When γ-TaNO is calculated with MACE-MPA-0 (machine-learned potential), the atomic volume is 13.9 Å^3/atom. As measured, it has a volume of 13.51 Å³/atom (diffraction).
We ran GAM on intermetallic Sc3Cu4 (#139) ((001) biaxial strain, ε = +0.8%) and found that its magnetic moment is 0.07 μ_B/atom.
When Ge3Si (P21/m) is calculated with Tersoff (force field) (remark: without LO-TO splitting), the highest-frequency Γ mode without LO–TO splitting is 494 cm-1.
When intermetallic FeCoPt (#62) is calculated with PET-OMat-S (machine-learned potential), the atomic volume is 12.1 Å^3/atom.